DFT results

Task: estimate the PBEsol result for Bi₂O₂Te in I4/mmm, #139.
Answer: volume per atom 19.8 Å^3/atom

Task: estimate the r2SCAN result for indium gallium sulfide (InGaS₃) in Cc, #9.
Answer: volume per atom 24.6 Å^3/atom

Q: What does PBE give for AlB2N3 in Cm?
A: The volume per atom is 9.1 Å^3/atom.

Task: estimate the PBEsol result for ruthenium iridium germanide (RuIrGe₂) in Pmn2₁, #31.
Answer: volume per atom 14.7 Å^3/atom

Experiment gives TiO2 (P42/mnm) a volume of 10.41 Å³/atom (diffraction).
Q: What does Buckingham (force field) give for titanium oxide (TiO₂) in Pnma, #62?
A: The volume per atom is 17.1 Å^3/atom.

Experiment gives TlInTe2 (I4/mcm) a volume of 32.28 Å³/atom (diffraction).
Task: estimate the r2SCAN result for TlSe-type TlInTe₂.
Answer: volume per atom 34.1 Å^3/atom

Experiment gives KYF4 (P32) a volume of 16.39 Å³/atom (293 K, diffraction).
Task: estimate the PBEsol result for potassium yttrium fluoride (KYF₄) in R3̄m, #166.
Answer: volume per atom 15.6 Å^3/atom

Q: What does PET-OMAD-S (machine-learned potential) give for MoSiO4 in Cmmm?
A: The volume per atom is 9.3 Å^3/atom.

Task: estimate the PBE result for Sc2InGaO6 in R3.
Answer: volume per atom 11.8 Å^3/atom

Task: estimate the PBE+D3(BJ) result for ScSb₃Se₂Te₄ in Pm, #6.
Answer: volume per atom 29.0 Å^3/atom

Task: estimate the PBEsol result for Pt2GeSi in P21/m.
Answer: volume per atom 15.6 Å^3/atom

In the lab, AgInTe2 (I-42d) shows a volume of 33.02 Å³/atom (diffraction).
Q: What does PBE give for silver indium telluride (AgInTe₂) in R3m, #160?
A: The volume per atom is 35.3 Å^3/atom.

Task: estimate the PBEsol result for CaY₂TeSe₃ in Pm, #6.
Answer: volume per atom 29.0 Å^3/atom

Task: estimate the rev-vdW-DF2 result for HfSSe in P2/m, #10.
Answer: volume per atom 23.5 Å^3/atom

Experiment gives LiFeAs (P4/nmm) a volume of 14.94 Å³/atom (100 K, diffraction).
Q: What does PET-OMat-S (machine-learned potential) give for LiFeAs in P4/nmm?
A: The volume per atom is 14.5 Å^3/atom.

Task: estimate the PBEsol result for GeSi₃C₃Sn in Cm, #8.
Answer: volume per atom 13.8 Å^3/atom

Task: estimate the PBE result for yttrium lutetium vanadium oxide (YLuV₂O₈) in I4̄, #82.
Answer: volume per atom 11.8 Å^3/atom

Q: What does PET-OMAD-S (machine-learned potential) give for yttrium scandium aluminum nitride (Y₂ScAlN₄) in R3m, #160?
A: The volume per atom is 12.0 Å^3/atom.

In experiments on Fe (Im-3m), the volume is 11.76 Å³/atom (298 K, diffraction).
Q: What does PBE give for bcc Fe in Im3̄m, #229?
A: The volume per atom is 11.5 Å^3/atom.

Q: What does PET-OMat-S (machine-learned potential) give for Mg3Cd2Be2ZnS8 in P2?
A: The volume per atom is 20.9 Å^3/atom.

Task: estimate the PET-OMat-S+D3(BJ) (machine-learned potential) result for Te2Se in C2.
Answer: volume per atom 29.2 Å^3/atom

Measurements on Sb2Se3 (Pnma) find a volume of 27.09 Å³/atom (diffraction).
Q: What does SevenNet-l3i5+D3(BJ) (machine-learned potential) give for Sb2Se3 in Pnma?
A: The volume per atom is 26.4 Å^3/atom.

Task: estimate the PBE result for gallium aluminum arsenide (GaAl₅As₆) in Pmm2, #25.
Answer: volume per atom 23.6 Å^3/atom

Task: estimate the PET-OMAD-S (machine-learned potential) result for HfZr₃Se₇S in C2, #5.
Answer: volume per atom 24.7 Å^3/atom